First-principles data

With DFT (PBEsol), we obtain for CrCo$_{5}$ in Cmmm (remark: doubtful) a volumetric mass density of 9.225 g/cm^3, a ⟨d$_{NN}$⟩ of 2.441 angstrom, a length of lattice vector a of 3.465 angstrom, a cell length b of 10.38 angstrom, a c-axis length of 3.470 angstrom and an average distance from the Co site to its 12 nearest neighbors of 2.450 angstrom.
With DFT (PBEsol), we obtain for neodymium cuprate (Nd$_{2}$CuO$_{4}$) in I4/mmm a volumetric mass density of 7.765 g/cm^3, a ⟨d$_{NN}$⟩ of 2.146 angstrom, a length of lattice vector a of 3.892 angstrom, a c-axis length of 11.75 angstrom and an average distance from the Nd site to its 8 nearest neighbors of 2.446 angstrom. In experiments on Nd2CuO4 (I4/mmm), the density is 7.3 g/cm³ (tetragonal) and a = 3.949, c = 12.187 Å (293 K, diffraction).